DFT results

We ran HSE on GeTeO4 in P21/m and found that its calculated smallest direct band-gap energy Eg,dir is 5.08 eV.
When ZnIn₂SiP₄ in Pc is calculated with r2SCAN+rVV10, the calculated smallest direct band-gap energy Eg,dir is 1.57 eV.
We ran HSE on HgZn₃Te₄ in Pm and found that its calculated smallest direct band-gap energy Eg,dir is 1.49 eV and its calculated SOC-corrected band gap is 1.23 eV.
We ran HSE on BaGd₂NiO₅ in Immm and found that its calculated smallest direct band-gap energy Eg,dir is 3.79 eV.
When spinel ZnCo₂O₄ is calculated with r2SCAN+U, the calculated smallest direct band-gap energy Eg,dir is 2.69 eV. In the lab, ZnCo2O4 (Fd-3m) shows a band gap of 1.3 eV (film, x-ray photoemission and absorption with optical spectroscopy).
When CaCdBe(SO₄)F₄ in Amm2 is calculated with HSE, the calculated smallest direct band-gap energy Eg,dir is 6.61 eV.
We ran HSE on NaBaAl₃N₄ in P1̄ and found that its calculated smallest direct band-gap energy Eg,dir is 3.91 eV, its calculated SOC-corrected band gap is 3.87 eV, its density is 4.30 g/cm³ and its ΔE vs. competing phases is 84 meV atom⁻¹.
We ran HSE on PmAlO₃ in P6₃/mmc (remark: 4f levels left out) and found that its calculated smallest direct band-gap energy Eg,dir is 5.29 eV.
We ran HSE on Sr₂BN₂Cl in Pnma and found that its calculated smallest direct band-gap energy Eg,dir is 4.05 eV.
We ran HSE on Li4CdGe2Te2Se5 in P1 and found that its calculated smallest direct band-gap energy Eg,dir is 2.48 eV and its calculated SOC-corrected band gap is 2.32 eV.
When Bi₃O₂S₂I in I4mm is calculated with HSE, the calculated smallest direct band-gap energy Eg,dir is 1.31 eV.
We ran HSE on HgS in Pnma and found that its calculated smallest direct band-gap energy Eg,dir is 2.80 eV and its calculated SOC-corrected band gap is 2.40 eV. As measured, HgS (P3121) has a band gap of 2.0 eV (red form). As measured, HgS (cinnabar (alpha), P3121) has a band gap of 2.1 eV (direct).
When Ta₂Mo₂O₁₁ in R3̄m is calculated with HSE, the calculated smallest direct band-gap energy Eg,dir is 4.06 eV.
We ran HSEsol on SrCaSi₂P₄ in I4̄ and found that its calculated smallest direct band-gap energy Eg,dir is 1.99 eV, its calculated SOC-corrected band gap is 1.94 eV, its density is 2.94 g/cm³ and its ΔE vs. competing phases is 32 meV atom⁻¹.
When InSBr in R3m is calculated with HSE06+D3, the calculated smallest direct band-gap energy Eg,dir is 3.26 eV, the calculated SOC-corrected band gap is 3.03 eV, the density is 4.98 g/cm³ and the ΔE vs. competing phases is 3 meV atom⁻¹.
We ran HSE on Ag₂CuPS₄ in I4̄2m and found that its calculated smallest direct band-gap energy Eg,dir is 2.32 eV, its calculated SOC-corrected band gap is 2.02 eV, its density is 4.45 g/cm³ and its ΔE vs. competing phases is 46 meV atom⁻¹.
When LiTlBaMgMoO₄(PO₄)₂ in P3̄ is calculated with HSE, the calculated smallest direct band-gap energy Eg,dir is 4.33 eV and the calculated SOC-corrected band gap is 4.28 eV.
We ran HSE on Li₂Mo₃Te₄ in P1̄ and found that its calculated smallest direct band-gap energy Eg,dir is 1.50 eV and its calculated SOC-corrected band gap is 1.30 eV.
We ran HSE on Ba₅Ta₂O₁₀ in C2 and found that its calculated smallest direct band-gap energy Eg,dir is 4.28 eV and its calculated SOC-corrected band gap is 4.18 eV.
When Lu2Sn2O7 in Fd-3m is calculated with HSE, the calculated smallest direct band-gap energy Eg,dir is 4.42 eV.
We ran HSE on BeCO₃ in R3̄c and found that its calculated smallest direct band-gap energy Eg,dir is 6.79 eV.
We ran HSE on Gd₂GeO₅ in P2₁/c and found that its calculated smallest direct band-gap energy Eg,dir is 5.65 eV.
When Ca3Y2S6 in C2/m is calculated with HSE, the calculated smallest direct band-gap energy Eg,dir is 3.38 eV and the calculated SOC-corrected band gap is 3.03 eV.
When Na2PdC2 in P-3m1 is calculated with HSE, the calculated smallest direct band-gap energy Eg,dir is 1.72 eV and the calculated SOC-corrected band gap is 1.45 eV. Experimentally, it has a smallest direct gap of 2.09 eV (powder, diffuse reflectance).